Computed values

| Compound | Space group | Case | experiment | Theory | Remark | Result |
|---|---|---|---|---|---|---|
| Nb2Cu3Al | P63/mmc | (10-10) surface, 8.5 Å film | - | r2SCAN | - | WF 4.0 eV |
| hafnium tin platinum selenide HfSnPt2Se8 | C2/m | neutral antisite hafnium on the platinum sublattice (Hf_Pt), 24-atom cell, chemical potentials of the pure elements | - | rVV10 | - | formation energy E_f -1.8 eV |
| Ag6Al | C2/m | - | - | r2SCAN | - | density of states N(E) averaged over approximately E_F ± 0.4 eV 0.260 states/eV per atom |
| intermetallic SrPdAuSn2 | P4/nmm | (100) slab, slab thickness = 7.0 Å | - | HSEsol | - | calculated E_g 0.0 eV |
| Cs4Au2AsBi | Amm2 | neutral Li interstitial, 32-atom cell, from the pure elements | - | HSE06 | doubtful: it includes the strain energy of another functional's geometry | formation energy E_f 1.2 eV |
| thiogallate-type CdAl2Se4 | - | - | a = 5.73 Å (experimental value quoted from Landolt-Börnstein) | r2SCAN | - | unit-cell edge length a 5.821 angstrom; c-axis length 10.76 angstrom |
| intermetallic WPd5Cu4 | P4/mmm | (110) slab, slab thickness = 5.9 Å | - | HSE06 | doubtful | density of states N(E) averaged over approximately E_F ± 0.2 eV 0.259 states/eV per atom |
| 2H-MoSe2 | P63/mmc | Ni substituting for Mo, 1 in 8 | - | r²SCAN+D3(BJ) | - | unit-cell edge length a 3.316 angstrom; c-axis length 12.91 angstrom; average distance from the dopant site to its 6 nearest neighbors 2.463 angstrom; per-atom volume change ΔV/V_0 0.161 % |
| ScNbO4 | C2/m | (100) surface, 12.3 Å film | - | HSE12s | - | VBM depth below vacuum 8.8 eV |
| calcium platinum antimonide CaPt5Sb | P-1 | neutral platinum vacancy (V_Pt) (12-fold site), 42-atom cell, chemical potentials of the pure elements | - | r2SCAN | - | formation energy E_f 0.4 eV |
| magnesium nickel carbide Mg2Ni4C | I41/amd | (001) slab, slab thickness = 16.8 Å | - | BEEF-vdW | - | density of states N(E) averaged over approximately E_F ± 0.2 eV 0.641 states/eV per atom |
| intermetallic Mg3Au4Sn | Im-3m | antimony-for-tin substitution (Sb_Sn), 1 out of 4 | - | HISS | - | density of states N(E) averaged over approximately E_F ± 0.4 eV 0.225 states/eV per atom |
| calcium chromium boride CaCr2B6 | Immm | neutral boron vacancy (V_B) (site 1 of 2), 27-atom supercell | - | PBEsol | - | density of states N(E) averaged over approximately E_F ± 0.4 eV 0.403 states/eV per atom |
| Ge2Si | P-3m1 | neutral germanium vacancy (V_Ge) (next to 3 Ge and 1 Si), 24-atom host supercell, Ge-rich regime | - | HSE06 | doubtful: it includes the strain energy of another functional's geometry | formation energy E_f 3.0 eV |
| Si3C | P-6m2 | (11-20) slab, slab thickness = 5.1 Å | - | HSE06 | doubtful: it includes the strain energy of another functional's geometry | E_surf 0.8 J m⁻² |
| TaCo | P63/mmc | (10-10) surface, 4.3 Å film | - | r2SCAN | - | E_surf 3.0 J m⁻² |